HSE06 hybrid DFT gives ordered BaHf0.5Zr0.5F6 (C222) ((100) in-plane biaxial strain of +1.5%) a V/N of 15 Å3/atom. DFT (PBEsol) gives Au8AgSn2 (C2/m) a V/N of 18 Å3/atom. r2SCAN+D3(BJ) predicts that C8H5ClN4 (P-1) ((001) in-plane biaxial strain of +0.5%) has a V/N of 11 Å3/atom. When unstrained C8H5ClN4 (P-1) is measured, the volume is 11.48 Å³/atom (187 K, diffraction). PET-OMat-S (machine-learned potential) predicts that MnFe2SiGe (Pm) has a V/N of 13 Å3/atom. r2SCAN+D3(BJ) gives C12H4I4O2S4 (P-1) (under 4.5 GPa) a V/N of 14 Å3/atom. When C12H4I4O2S4 (P-1) at ambient pressure is measured, the volume is 17.76 Å³/atom (300 K, diffraction). BEEF-vdW predicts that stannite-type Cu2S4SnZn (+0.75% axial strain in the [110] direction) has a V/N of 21 Å3/atom. As measured, unstrained Cu2S4SnZn (I-4) has a volume of 20.02 Å³/atom (293 K, diffraction). TM gives Al4CuNiRu2 (P4mm) a V/N of 13 Å3/atom. PET-OMat-S (machine-learned potential) predicts that FeGaPt2 (I4/mmm) (+2% axial strain in the [001] direction) has a V/N of 15 Å3/atom.